Computed values

Calculations on In1 S1 (space group C2/m, no. 12) (+3% biaxial strain parallel to (010)) with HSE06 yield a theoretical direct band gap of 1.692 eV. Experiment gives unstrained In1 S1 (Pnnm) a smallest direct gap of 2.44 eV (single crystal, 300 K, optical measurements).
Calculations on Al1 Ga2 N3 (space group Imm2, no. 44) (uniaxially strained by +1% along [010]) with r2SCAN+rVV10+SOC yield a theoretical direct band gap of 2.909 eV. When Al1 Ga2 N3 (alloy, P63mc) is measured, the band gap is 4.09 eV (film, photoluminescence peak).
Calculations on corundum-type In2O3 (+2% biaxial strain parallel to (0001)) with PBEsol yield a theoretical direct band gap of 0.823 eV. Measurements on unstrained In2O3 (Ia-3) find an optical gap of 3.7 eV.
Calculations on wurtzite ZnSe with GW (G0W0 from PBE) yield a theoretical direct band gap of 2.415 eV. In experiments on it, the band gap is 2.8 eV (wurtzite, 300 K, direct).
Calculations on BaSrTi2O6 (space group Fm-3m) (+1.5% biaxial strain in the (001) plane) with HSE06 yield a theoretical direct band gap of 3.103 eV. Experimentally, BaSrTi2O6 (alloy, Pm-3m) has a smallest direct gap of 3.96 eV (film, optical transmittance).
Calculations on Ga6 In2 Se7 Te1 (space group P3m1, no. 156) (strained +3.6% in shear between [1-100] and [0001]) with HSE06@PBE yield a theoretical direct band gap of 0.996 eV.
Calculations on hexagonal GaN (+1.6% biaxial strain parallel to (10-10)) with GW (G0W0 from PBEsol) yield a theoretical direct band gap of 2.525 eV. In experiments on unstrained GaN (wurtzite, P63mc), the band gap is 3.4 eV (at Γ).
With SCAN, we obtain for Mg1 O4 Sn1 Zn2 (space group C2/m, no. 12) a theoretical direct band gap of 1.629 eV.
With LDA, we obtain for N1 Sc1 (space group P6_3/mmc, no. 194) (-0.75% biaxial strain parallel to (0001)) a theoretical direct band gap of 0.947 eV. In the lab, unstrained N1 Sc1 (rock-salt, Fm-3m) shows a smallest direct gap of 2.1 eV.
With RPBE+D3, we obtain for α-Al2S3 (space group P6_1, no. 169) (-1% biaxial strain parallel to (0001)) a theoretical direct band gap of 3.371 eV. Experimentally, unstrained Al2S3 (P61) has a band gap of 4.1 eV.
With PBE, we obtain for tetragonal SrHfO3 (space group I4/mcm, no. 140) a theoretical direct band gap of 4.248 eV. Measurements on SrHfO3 (Pnma) find a band gap of 6.1 eV (film, spectroscopic ellipsometry).
Calculations on Cu1 Li1 S1 (space group F-43m, no. 216) with HSE06 yield a theoretical direct band gap of 2.404 eV.